BiIO2Sr (space group Cmcm), uniaxial strain ∥ [100]: -0.5% by GGA-PBEsol => volume per atom 22 Å³/atom [experiment: unstrained BiIO2Sr (Cmcm): volume 22.80 Å³/atom (diffraction)]
Al3PAsSb (space group P3m1) by PET-MAD-S 1.6 (machine-learned potential) => elastic stiffness coefficient c44 33.41 GPa, ν_H 0.265, H_V (empirical estimate) 5.416 GPa, polycrystalline longitudinal sound velocity 5.635 km/s, transverse elastic wave velocity in the polycrystal 3.186 km/s, θ_D from elastic constants 364.9 K
Al3AsSb2 (space group Imm2) by PET-OMat-S (machine-learned potential) => volume per atom 28 Å³/atom
matlockite-type BrFSr by GGA-PBEsol => wavenumber of the lowest-lying optical phonon at the Brillouin zone centre (negative if imaginary) 90.94 cm⁻¹, average electronic part of the relative permittivity 3.329, orientationally averaged refractive index in the long-wavelength limit 1.825, optical anisotropy Δn (n_e − n_o) -0.042 [experiment: refractive index 1.728 (powder, at 589 nm, in the basal plane, grain immersion in white light)]
Ge2LaPd2 (space group I4/mmm), pressurized to 2 GPa by PET-MAD-S 1.6 (machine-learned potential) (remark: without LO-TO splitting) => ω_max(Γ) 220 cm⁻¹
BiS2Tl (space group R-3m), uniaxial strain ∥ [11-20]: -2.4% by GGA-PBEsol => strain averaged over the two transverse directions 0.791 %
ordered Sn0.1Ge0.7Si0.2 (space group R3m), +1.5% equibiaxial strain in (0001) by GFN1-xTB (tight binding) => volume per atom 25 Å³/atom
Al2Co3Mn3N2 (space group Pmmm) by MACE-MPA-0 (machine-learned potential) (remark: without LO-TO splitting) => ω_max(Γ) 576 cm⁻¹
HfSe2SnTe2, ultrathin sheet, at the lattice parameters of HfTiSe2Te2 by LDA => near-Fermi-level density of states (DOS, window half-width ≈ 0.2 eV) 0.266 states/eV per atom
BiSbTe3 (space group R-3m), uniaxial ε_[1-100] = +3%, ε_⊥ = 0 by PET-OMAD-S+D3(BJ) (machine-learned potential) => strain energy 5.496 meV per atom, uniaxial tensile stress (negative in compression) 1.837 GPa
Ag3Au3Sn2 (space group R3m) by GGA-PBE => volume per atom 20 Å³/atom
MoN2Ti (space group P-6m2), at the lattice parameters of ZrMoN2 by GGA-PBEsol => average nearest-neighbor distance 2.212 Å, average nearest-neighbor distance at the 6-coordinate Ti site 2.289 Å
CdMgO3Zn (space group P3m1) by HSE06@PBE => calculated VBM–CBM gap 2.7 eV
MoS4Ta, ultrathin sheet, biaxial in-plane strain ε = +1.5% by r²SCAN => work function 6.1 eV
B7N4P3 (space group R3m), ε_biax = +1.5% in the (0001) plane, all other strains zero by GGA-PBE => near-Fermi-level density of states (DOS, window half-width ≈ 0.4 eV) 0.029 states/eV per atom
PbCdS2 (space group I4/mcm), at 1.5 GPa by GGA-PBEsol (remark: doubtful: the gap is so narrow that the bands may be crossed or inverted) => calculated VBM–CBM gap 0.0 eV